Computed values

Sc3In3GaN7 [R3m]
functional: PET-OMAD-S (machine-learned potential)
B_0: 190 GPa

wurtzite BeTe
functional: PBE+D3
remark: doubtful
B_0: 107 GPa
expt.: BeTe (zinc blende (B3), F-43m): bulk modulus 66.8 GPa (powder, 300 K)

TiSSe [P3m1]
functional: PBE+D3(BJ)
B_0: 42 GPa

zinc-blende BP
functional: r²SCAN+rVV10
B_0: 173 GPa
expt.: bulk modulus 173 GPa

B2 CoAl [Pm-3m]
functional: DFT (PBE)
B_0: 179 GPa
expt.: bulk modulus 162 GPa

rhombohedral Bi2Se3
functional: PET-OMAD-S+D3(BJ) (machine-learned potential)
B_0: 48 GPa
expt.: bulk modulus 53 GPa (rhombohedral tetradymite, 300 K, high-pressure powder XRD)

Al4Sb3As [P-43m]
functional: PET-OMat-S (machine-learned potential)
B_0: 52 GPa

ZnTe [F-43m]
functional: DFT (PBEsol)
B_0: 50 GPa
expt.: bulk modulus 50 GPa

Ni [Fm-3m]
functional: WC
B_0: 207 GPa
expt.: bulk modulus 186 GPa (fcc)

Al5P3As2 [I-4m2]
functional: DFT (PBEsol)
B_0: 81 GPa

AlGaInN3 [Cm]
functional: PET-OMat-S+D3(BJ) (machine-learned potential)
B_0: 161 GPa

Cd4HgS5 [R3m]
functional: DFT (PBEsol)
B_0: 61 GPa

AlGaCO [P3m1]
functional: MACE-MPA-0 (machine-learned potential)
remark: doubtful: it relaxed to a cell whose proportions differ from the given one's by over 8%
B_0: 112 GPa

cassiterite (SnO2)
functional: PET-OMAD-S (machine-learned potential)
B_0: 182 GPa
expt.: bulk modulus 205 GPa

Cd2AsI [R3m]
functional: PBE+D3(BJ)
B_0: 27 GPa

Ge3C [P3m1]
functional: GFN1-xTB (tight binding)
B_0: 95 GPa

Fe3PdNi2 [C2/m]
functional: EAM (force field)
B_0: 148 GPa

Ga3In2ScN6 [P31m]
functional: MACE-MPA-0 (machine-learned potential)
B_0: 113 GPa

Al4InN5 [R-3m]
functional: DFT (PBEsol)
B_0: 242 GPa

Ga3NPAs [P3m1]
functional: PET-MAD-S 1.6 (machine-learned potential)
B_0: 92 GPa

PbSn2Si5 [Cm]
functional: MACE-MPA-0 (machine-learned potential)
B_0: 55 GPa

InGaO3 [P63/mmc]
functional: DFT (PBE)
B_0: 167 GPa

cubic TaSrO3
functional: DFT (PBEsol)
B_0: 200 GPa

NbC [P-6m2]
functional: MACE-MPA-0 (machine-learned potential)
B_0: 339 GPa
expt.: NbC (NaCl type, Fm-3m): bulk modulus 311 GPa